Within DFT (r2SCAN), CoNiCu2 (110) [Pmmm] (4.1 Å film) is found to have a vacuum work function of 4.90 eV.
A neutral Ga vacancy in Ga2AlAs3 [Imm2] (30-atom cell) was studied in DFT (PBEsol), where its theoretical largest eigenvalue gap in the neighborhood of the Fermi level equals 0.791 eV and its theoretical E_gap (HOMO-LUMO) equals 0.000 eV.
The point defect Ga_{P} (q = 0) (next to 4 Al) in Ga3Al2P2As3 [R3m] (30-atom cell) was studied in DFT (r2SCAN), where its theoretical largest eigenvalue gap in the neighborhood of the Fermi level equals 1.007 eV and its theoretical E_gap (HOMO-LUMO) equals 0.000 eV.
Within DFT (PBE), a slab cut parallel to the (010) plane of TiVS2 (about 12 Å thick (on the ordered crystal's own axes)) is found to have a mean density of states in a window of roughly ±0.2 eV centred on EF of 0.697 states/eV per atom.
Hf2TiC3 (010) [Cmmm] (20.3 Å film) was studied in DFT (PBEsol), where its vacuum work function equals 4.28 eV.
Within PET-OMAD-S (machine-learned potential), ordered Si0.5Ge0.25Sn0.25 [R3m] is found to have an average volume per atom of 23.9 Å3/atom.
HfZrTi2O8 [C222] was studied in DFT (PBE), where its average volume per atom equals 13.1 Å3/atom.
Within PW91, Mo6GaSb [Pm-3] is found to have a mean density of states in a window of roughly ±0.4 eV centred on EF of 0.554 states/eV per atom.
Pb4SnS4Se (100) [I4mm] (4.3 Å film) was studied in HSEsol, where its electron affinity (EA) equals 3.07 eV.
titanium monosilicide [Cmmm] was studied in DFT (PBE) (remark: doubtful: it includes the strain energy of another functional's geometry), where its formation enthalpy equals -0.52 eV atom⁻¹. Experiment gives TiSi (orthorhombic, Pnma) a formation enthalpy of -39.2 kcal/mol.
The point defect Ge_{Si} (q = 0) in Ge2SiC [P-4m2] (32-atom cell) was studied in WC, where its mean density of states in a window of roughly ±0.4 eV centred on EF equals 0.078 states/eV per atom.
Within rSCAN, In2AlSb3 (100) [I-4m2] (4.5 Å film) is found to have an ionization potential (IP) of 5.12 eV.
GdVO4 [I41/amd] was studied in LAK, where its theoretical energy gap equals 3.35 eV.
Within PET-OMat-S+D3(BJ) (machine-learned potential), Bi4Se5S [Pm] is found to have a ΔE_mix vs. R-3m Bi2S3 and R-3m Bi2Se3 of 5.966 meV atom⁻¹.
rutile hafnium oxide was studied in mBJ, where its theoretical largest eigenvalue gap in the neighborhood of the Fermi level equals 5.701 eV and its theoretical E_gap (HOMO-LUMO) equals 5.701 eV. Measurements on HfO2 (monoclinic, P21/c) find a band gap of 5.8 eV.
The point defect Cl_{Br} in matlockite-type PbFBr (1 in 8) was studied in DFT (PBEsol), where its substitutional energy equals -0.22 eV.
Fe4Co [R-3m] was studied in DFT (PBE) (remark: doubtful), where its theoretical energy gap equals 0.00 eV.
Within DFT (PBE), sphalerite-type cadmium selenide is found to have a formation enthalpy of -0.63 eV atom⁻¹. In the lab, CdSe (α, P63mc) shows a formation enthalpy of -147.7 kJ/mol (298.15 K, second-law evaluation, Knudsen effusion vapour pressure).
Within rSCAN, titanium dioxide (001) [Pnma] (9.0 Å film) is found to have an ionization potential (IP) of 6.98 eV. In the lab, TiO2 (P42/mnm) shows an ionisation energy of 7.36 eV (single crystal, (001) face, photoelectron spectroscopy).
Within MACE-MPA-0 (machine-learned potential), the point defect Li_{Cu} in SnCuO2 [P4mm] (1 in 8) (remark: doubtful: it includes the strain energy of another functional's geometry) is found to have a substitutional energy of -2.55 eV.
Within AM05, the point defect Bi_{Cd} in Y2CdS4 [I41/amd] (1 in 4) (remark: doubtful: it includes the strain energy of another functional's geometry) is found to have a substitutional energy of 1.64 eV.
Within SevenNet-0 (machine-learned potential), WMoN2 [P3m1] (remark: without LO-TO splitting) is found to have a highest Γ-point phonon frequency of 672 cm⁻¹.
InGa5Se6 [Cm] was studied in r2SCAN+D3(BJ), where its theoretical energy gap equals 1.26 eV.
Within PW91, a sheet of PtSe2 (remark: doubtful: the k-points may have missed a band edge, or a crossing of bands) is found to have an electron affinity (EA) of 4.37 eV.